HfMoS2Te2 (#156) by vdW-DF → atomic volume 26.1 A^3/atom
MgZnCd2TeSe3 (#8) by PBEsol → average electron effective mass 0.09 m_e
Hg2Zn3Se4Te (R3m), -0.5% biaxial strain in the (0001) plane by Stillinger-Weber (force field) → strain energy 0.510 meV/atom, mean in-plane stress σ_∥ (positive = tensile) -0.625 GPa
Y3Hg2Ga (#123) by r²SCAN+D3(BJ) → ΔH_f -0.65 eV atom⁻¹
HfZn (#129) by r²SCAN → atomic volume 18.0 A^3/atom
YPt2Ag3 (#44) by r²SCAN → mass density 12.01 g/cm³, nearest-neighbor distance averaged over all atoms 2.802 Å, unit-cell edge length a 5.292 Å, unit-cell edge length b 5.508 Å, c-axis length 7.617 Å, average distance from the Ag site to its first coordination shell 2.976 Å
TiPb (Cmcm) by HISS → lowest optical phonon frequency at Γ (imaginary shown as negative) -39.41 cm-1
LiO (#12) by r²SCAN → calculated band gap 3.23 eV; vs experimental value: LiO (P63/mmc): optical gap = 3.0 eV (powder, 295 K, UV/Vis diffuse reflectance)
MnAlF5 (#71), +2.4% biaxial strain in the (100) plane by HSE06 → magnetic moment per atom 0.71 μB per atom
K4BeP2 (#166) by PBEsol → atomic volume 31.0 A^3/atom; vs experimental value: volume = 32.36 Å³/atom (diffraction)
BaLa2Hg3 (#123) by WC → ΔH_f -0.57 eV atom⁻¹
Cr3Al (#225), on the lattice of Co3Al by OFR2 (remark: doubtful) → D(E) averaged from about 0.2 eV below to about 0.2 eV above E_F 0.457 states/eV per atom, average electron speed at the Fermi level 1.995 10⁵ m/s, spin polarisation in the vicinity of the Fermi level -24.22 %, largest local spin magnetic moment μ_spin 1.924 Bohr magnetons
ScNb2Zn (P4/mmm) by optB86b-vdW → ΔH_f 0.00 eV atom⁻¹
NbP2 (#12) by LDA → atomic volume 15.4 A^3/atom
hexagonal close-packed Ir, +1.2% biaxial strain in the (11-20) plane by r²SCAN → ε_⊥ (normal to the (11-20) plane) -0.844 %
ZrTiTe4Br4 (#5) by HSE06+D3(BJ) → atomic volume 27.7 A^3/atom
In5P2As2Sb (#8), +0.8% uniaxial strain along [100] by PET-OMAD-S (machine-learned potential) (remark: without LO-TO splitting) → highest-frequency Γ mode without LO–TO splitting 308 cm-1
IrTeBr (#156) by rMGGAC → average electron effective mass 1.04 m_e
TaV5C3 (#146) by PET-MAD-S 1.6 (machine-learned potential) → incompressibility 215 GPa
CdPtNiPb (#216) by LDA → lowest optical phonon frequency at Γ (imaginary shown as negative) 84.01 cm-1
InCu (#194), at 20 GPa by PBEsol → lowest optical phonon frequency at Γ (imaginary shown as negative) 145.9 cm-1
BaSrCdBr6 (#44) by r²SCAN+SOC (remark: doubtful) → hole eff. mass (directional harmonic avg.) 1.238 m_e
LaCoIrGe2 (#119) by HSE06 → elastic constant C33 192.1 GPa, elastic constant C44 102.0 GPa, Poisson's ratio ν_H in the Hill approximation 0.227, polycrystalline P-wave velocity 5.042 km/s, polycrystalline shear wave velocity 2.995 km/s, Debye temperature (elastic) 378.4 K
PrAgGa2Al (#119) by PET-OMat-S (machine-learned potential) → atomic volume 20.3 A^3/atom
orthorhombic RuB2, -1% biaxial strain in the (100) plane by MACE-MPA-0 (machine-learned potential) → lowest optical phonon frequency at Γ (imaginary shown as negative) 158.3 cm-1
RbCu2VS4 (#40) by HISS → atomic volume 23.5 A^3/atom; vs experimental value: volume = 22.71 Å³/atom (293 K, diffraction)
GaGe (Cmc21) by r²SCAN → ΔH_f 0.07 eV atom⁻¹
Au2InAl3 (P-4m2) by SOGGA → D(E) averaged from about 0.2 eV below to about 0.2 eV above E_F 0.286 states/eV per atom
TiMoAl4 (#38) by HSE06 → atomic volume 15.3 A^3/atom
ScAlN2 (P3m1), -2.25% uniaxial strain along [11-20] by GW (G₀W₀@r²SCAN) → calculated E_g^dir 4.603 eV
SnBr2I2 (#15), at 1.5 GPa by PBEsol+D3(BJ) → atomic volume 32.6 A^3/atom
RbCdInCl6 (P312) by r²SCAN (remark: doubtful) → hole eff. mass (directional harmonic avg.) 7.532 m_e